Simulation summary

NbWRhAl in P4mm by GGA-PBEsol (remark: without LO-TO splitting) → highest phonon wavenumber at q = 0 (without LO–TO splitting) 334 1/cm
white tin (tin), biaxially strained by -1.6% in the (001) plane by GFN1-xTB (tight binding) (remark: without LO-TO splitting) → highest phonon wavenumber at q = 0 (without LO–TO splitting) 225 1/cm; vs observed: unstrained Sn (beta-Sn, body-centred tetragonal, I41/amd): highest zone-centre phonon 125.1 cm⁻¹ (300 K, Raman scattering)
YAg₂B₂C in I4/mmm by GGA-PBEsol (remark: without LO-TO splitting) → highest phonon wavenumber at q = 0 (without LO–TO splitting) 1447 1/cm
ordered Sc₀.₅Al₀.₅N in P-4m2 by GGA-PBEsol (remark: without LO-TO splitting) → highest phonon wavenumber at q = 0 (without LO–TO splitting) 653 1/cm
VNbCN in P3m1 by PET-MAD-S 1.6 (machine-learned potential) (remark: without LO-TO splitting) → highest phonon wavenumber at q = 0 (without LO–TO splitting) 711 1/cm
anti-CdI2-type disilver fluoride, -1% [1-100] uniaxial strain by MACE-MPA-0 (machine-learned potential) (remark: without LO-TO splitting) → highest phonon wavenumber at q = 0 (without LO–TO splitting) 246 1/cm
VWCN in R3m by GGA-PBEsol (remark: without LO-TO splitting) → highest phonon wavenumber at q = 0 (without LO–TO splitting) 751 1/cm
ZrPtGe in F-43m by GGA-PBEsol (remark: without LO-TO splitting) → highest phonon wavenumber at q = 0 (without LO–TO splitting) 213 1/cm
cubic boron arsenide in F-43m by PET-OMAD-S (machine-learned potential) (remark: without LO-TO splitting) → highest phonon wavenumber at q = 0 (without LO–TO splitting) 688 1/cm; vs observed: highest zone-centre phonon 697.7 cm⁻¹ (zinc blende, single crystal, Raman spectroscopy)
TiPdGe in F-43m by GGA-PBEsol (remark: without LO-TO splitting) → highest phonon wavenumber at q = 0 (without LO–TO splitting) 250 1/cm
Pd₂ZrSi₂ in I4/mmm by GGA-PBEsol (remark: without LO-TO splitting) → highest phonon wavenumber at q = 0 (without LO–TO splitting) 531 1/cm
ordered Ge₀.₃₇₅Si₀.₆₂₅ in P-4m2 by PET-OMAD-S (machine-learned potential) (remark: without LO-TO splitting) → highest phonon wavenumber at q = 0 (without LO–TO splitting) 471 1/cm